First-principles data

Task: estimate the optB88-vdW result for Mo1 S2 [P-3m1] (in the unit cell of MoSe₂).
Answer: DOS within ~0.2 eV of E_F 0.437 states/eV per atom

Task: estimate the PBE0 result for Ga2 In2 P3 Sb1 [Cmm2] (chemically ordered, Imm2) (remark: doubtful: it includes the strain energy of another functional's geometry).
Answer: energy relative to the Amm2 ordering -3.640 meV per atom

Q: What does DFT (PBE) give for Ag3 Zn2 [R-3m]?
A: The formation enthalpy is -0.01 eV per atom.

Q: What does HSE06@PBE give for a sheet of Ge1 Te1?
A: The calculated E_g^dir is 1.028 eV.

Task: estimate the PET-OMat-S (machine-learned potential) result for GaAlO3 [R3] (+2% biaxial strain in the (0001) plane).
Answer: volume per atom 10.2 Å^3/atom

Q: What does DFT (PBEsol) give for Cl1 P1 Rb4 [P-6m2]?
A: The a is 5.683 Å, the unit-cell edge length c is 7.483 Å, the ρ is 3.239 g/cm³ and the mean NN distance is 3.334 Å.

Q: What does RPBE give for Al1 N1?
A: The ⟨ε_∞⟩ is 4.485, the polarization-averaged long-wavelength refractive index is 2.118 and the refractive index difference n_e − n_o is 0.054.
As measured, it has an electronic permittivity of 4.6 and a refractive index of 2.2.

Q: What does DFT (PBEsol) give for Hf1 O4 V1 [Pc]?
A: The DOS within ~0.4 eV of E_F is 0.348 states/eV per atom, the spin polarisation near the Fermi level is 97.24 % and the maximum local spin moment is 0.752 μB.

Q: What does PET-OMat-S+D3(BJ) (machine-learned potential) give for Zn2SSe [R3m]?
A: The formation enthalpy is -0.75 eV per atom.

Task: estimate the optB88-vdW result for O1 Se1 W1 [P-6m2] (uniaxial strain ∥ [0001]: -4.5%, transverse dimensions constant).
Answer: calculated energy gap 0.00 eV

Q: What does HSE06@PBE give for GeSi2O6 [C222]?
A: The calculated energy gap is 6.41 eV.

Q: What does DFT (PBE) give for O3 S1 Zr2 [Pmm2] (biaxial ε_∥ = -1%, (001) plane)?
A: The maximum first-shell S–neighbour separation r_max is 2.773 Å and the strain perpendicular to the (001) plane is 1.364 %.

Q: What does DFT (PBE) give for Ge2 O6 Pb1 Sr1 [P4/mmm] (remark: doubtful: it includes the strain energy of another functional's geometry)?
A: The formation enthalpy is -1.71 eV per atom.

Q: What does DFT (PBEsol) give for La2ScAlO6 [P4/mmm] (at 3 GPa)?
A: The volume per atom is 11.7 Å^3/atom.

Q: What does DFT (r2SCAN) give for PbHfMoO6 [F-43m] (on the lattice of BaHfMoO6)?
A: The calculated E_g^dir is 1.583 eV.

Q: What does DFT (PBE) give for Sb1 Si1 Sr1 [R3] (under an applied pressure of 1.5 GPa)?
A: The calculated energy gap is 0.00 eV.

Q: What does DFT (PBEsol) give for Ga2 In3 Sb5 [R3m] (biaxial ε_∥ = -3%, (0001) plane)?
A: The a is 4.364 Å, the unit-cell edge length c is 56.16 Å, the ρ is 5.877 g/cm³, the mean NN distance is 2.689 Å, the minimum distance from Sb to its nearest neighbors is 2.640 Å and the maximum first-shell Sb–neighbour separation r_max is 2.812 Å.

Task: estimate the PBE+D3(BJ) result for Ba1 Li4 N2 [I4₁/amd] (biaxial ε_∥ = +0.5%, (110) plane).
Answer: average electron effective mass 0.30 m_e

Task: estimate the DFT (PBE) result for BaSrMg4Bi4 [P-3m1] (+2.4% uniaxial strain along [1-100], other dimensions held) (remark: doubtful: the gap is so narrow that the bands may be inverted).
Answer: average electron effective mass 0.03 m_e

Task: estimate the GW (G0W0@PBE) result for Ge2SSe [R-3m] (at 2 GPa) (remark: doubtful: the gap is so narrow that the bands may be crossed or inverted).
Answer: calculated energy gap 0.05 eV
When Ge2SSe (alloy, Pnma) at ambient pressure is measured, the band gap is 1.38 eV (polarised absorption and photoreflectance).

Q: What does DFT (PBEsol) give for CsCl-type LiHg [Pm-3m] (+1.5% uniaxial strain along [110])?
A: The DOS within ~0.2 eV of E_F is 0.302 states/eV per atom, the average Fermi velocity is 12.16 10⁵ m/s, the energy difference ΔE with respect to the unstrained lattice is 0.442 meV per atom and the uniaxial tensile stress (negative in compression) is 0.227 GPa.

Task: estimate the PW91 result for a sheet of Ge1 Se2 (in the unit cell of HfSe₂).
Answer: electron affinity 5.83 eV

Q: What does DFT (PBEsol) give for In1 Rb1 S2 [I-42d] (under an applied pressure of 1.5 GPa)?
A: The a is 7.334 Å, the unit-cell edge length c is 8.263 Å, the ρ is 3.952 g/cm³, the mean NN distance is 2.638 Å, the minimum distance from In to its nearest neighbors is 2.451 Å and the maximum first-shell In–neighbour separation r_max is 2.451 Å.

Task: estimate the DFT (PBE) result for Be4 Mn1 Zn1 [F-43m].
Answer: volume per atom 9.5 Å^3/atom